HSE06 predicts that Pb2HfTiO6 (R3) has a calculated least direct gap of 3.92 eV and a calculated band gap with spin-orbit coupling of 3.66 eV.
HSE06 gives LS2 (Aem2) a calculated least direct gap of 7.38 eV.
HSE06 gives trithorium tetranitride (I-43d) a calculated least direct gap of 2.79 eV, a density of 11.36 g/cm³ and an energy above competing phases of 111 meV/atom. When Th3N4 (α, R-3m) is measured, the density is 10.5 g/cm³.
r2SCAN gives SrLu2O4 (Cmcm) a calculated least direct gap of 3.57 eV.
HSE06 gives Ca2Hf2OF12 (Cm) a calculated least direct gap of 6.22 eV.
HSE06 predicts that Si5C2N4 (Cm) has a calculated least direct gap of 3.89 eV, a density of 3.19 g/cm³ and an energy above competing phases of 86 meV/atom.
HSE06 gives Ag2MgSnSe4 (Pc) a calculated least direct gap of 1.42 eV.
HSE06 predicts that CsRbBi2 (P212121) has a calculated least direct gap of 0.65 eV and a calculated band gap with spin-orbit coupling of 0.36 eV.
HSE06 predicts that MgMnS2 (Pmn21) has a calculated least direct gap of 3.72 eV.
HSE06 predicts that RhIrTeO6 (P42nm) has a calculated least direct gap of 1.29 eV, a density of 8.82 g/cm³ and an energy above competing phases of 43 meV/atom.
HSE06 predicts that HgIn2Te4 (R3) has a calculated least direct gap of 1.54 eV. Experiment gives HgIn2Te4 (phase not stated) a smallest direct gap of 0.94 eV.
HSE06 gives molybdic oxide (P31c) a calculated least direct gap of 4.05 eV, a calculated band gap with spin-orbit coupling of 3.81 eV, a density of 4.72 g/cm³ and an energy above competing phases of 63 meV/atom. In experiments on MoO3 (orthorhombic alpha-MoO3, Pnma), the smallest direct gap is 3.2 eV (nanostructure, diffuse reflectance spectroscopy). In experiments on MoO3 (orthorhombic, Pnma), the density is 4.6 g/cm³. In experiments on MoO3 (α), the band gap is 3.0 eV (approximate, reported values vary from 2.7 to 3.2 eV).
r2SCAN+U predicts that Ni4O3(O2) (R-3m) has a calculated least direct gap of 2.69 eV.
HSE06 predicts that YTa7O19 (P-6c2) has a calculated least direct gap of 4.87 eV, a density of 8.32 g/cm³ and an energy above competing phases of -4 meV/atom.
HSE06 gives LaYCS (R3m) a calculated least direct gap of 0.74 eV and a density of 5.35 g/cm³.
HSE06 predicts that LaBiO4 (Cmc21) has a calculated least direct gap of 2.48 eV, a density of 7.66 g/cm³ and an energy above competing phases of 66 meV/atom.
r2SCAN0 predicts that lanthanum(III) tungstate (Pbcn) has a calculated least direct gap of 7.48 eV, a density of 4.19 g/cm³ and an energy above competing phases of 45 meV/atom. In the lab, La2W3O12 (C2/c) shows a density of 6570 kg/m³.
HSE06 gives antifluorite lithia a calculated least direct gap of 7.10 eV.
HSE06 predicts that Cs4Sc2S5 (P-1) has a calculated least direct gap of 3.46 eV.
HSE06 predicts that ordered Cd0.5Zn0.5Sb0.5As0.5 (Pca21) has a calculated least direct gap of 0.86 eV.
HSE06 predicts that GeSi3 (R3m) has a calculated least direct gap of 1.84 eV and a calculated band gap with spin-orbit coupling of 1.01 eV.
HSE06 predicts that erbium borate (P-1) (remark: 4f levels left out) has a calculated least direct gap of 6.98 eV.
HSE06 gives CdAsP (P41212) a calculated least direct gap of 2.17 eV, a density of 4.72 g/cm³ and an energy above competing phases of 22 meV/atom.
HSE06 gives GdAgTi2O6 (Pmc21) a calculated least direct gap of 3.77 eV and a calculated band gap with spin-orbit coupling of 3.66 eV.
HSE06 predicts that ZrWRe2N6 (Cmcm) has a calculated least direct gap of 0.48 eV.
r2SCAN+rVV10 predicts that CsFe3Te3 (P-3) has a calculated least direct gap of 0.34 eV.
HSE06 predicts that BiScS3 (Pnma) has a calculated least direct gap of 2.69 eV.
r2SCAN+rVV10 predicts that Hg2GaTe3Br (P21) has a calculated least direct gap of 1.15 eV.
HSE06 gives GaCr(BO3)2 (R-3) a calculated least direct gap of 5.11 eV and a calculated band gap with spin-orbit coupling of 5.08 eV.
HSE06 predicts that TlRuI3 (Pnma) has a calculated least direct gap of 2.17 eV.
r2SCAN predicts that La3Ga5O12 (Ia-3d) has a calculated least direct gap of 3.66 eV.
HSE06 predicts that Bi2OSe2 (P4/nmm) has a calculated least direct gap of 1.13 eV.